| formula | symmetry | system | method | remark | net magnetic moment μ [μ_B/atom] | measured |
|---|---|---|---|---|---|---|
| Fe2PtPd | P4/mmm, #123 | -2% (100) biaxial strain | optB86b-vdW | - | 1.61 | - |
| H2MnO2 | - | two-dimensional crystal, biaxial in-plane strain ε = +1% | PW91 | - | 1.00 | - |
| Fe3PtPdNi | Amm2 | -0.8% uniaxial strain along [100] | GGA-PBE | - | 1.65 | - |
| Ba2FeSnO6 | Cmmm | - | GGA-PBE | - | 0.39 | - |
| Co2PtPd | Cmmm | spins ferromagnetic | TPSS | - | 1.14 | - |
| SbFeNi2O6 | R3, #146 | +2% (0001) biaxial strain | WC | - | 0.50 | - |
| K4CuCrS4 | I222 | +2% biaxial strain in the (001) plane, other dimensions held | DFT-LDA | - | 0.30 | - |
| CuFeVO4 | C222_1, #20 | - | PBE+U | - | 0.00 | - |
| Fe9CoPt2 | P2/m, #10 | [001], [010] shear strain component = +2.4% | GGA-PBEsol | - | 2.22 | - |
| GeCrTe3 | R-3, #148 | +2% biaxial strain in (0001), no Poisson relaxation | DFT-LDA | - | 0.60 | GeCrTe3 (R-3): net moment = 0.6 μB/atom (roughly, at 2 K, by SQUID magnetometry, on a single crystal) |
| Mn2SeTe | P2/m | +3% uniaxial strain along [001], other dimensions held | PBEsol+U | - | 0.00 | - |
| IrCo2 | P-3m1, #164 | - | GGA-PBEsol | not the ground state | 1.11 | - |
| VAlO3 | R-3 | -1.5% biaxial strain in the (0001) plane | GGA-PBE | - | 0.40 | - |
| copper manganese tin sulfide | I-42m, #121 | in the Cu2MnSnSe4 lattice | RPBE | - | 0.62 | unstrained Cu2MnSnS4 (I-42m): saturation moment per atom = 0.5875 μB (in a saturating field, 1.4 K, vibrating-sample magnetometry) |
| Tl2DyCuCl6 | Fm-3m, #225 | - | GGA-PBEsol | - | 0.50 | - |
| Sr3Ru2O7 | I4/mmm | - | GGA-PBE | - | 0.33 | - |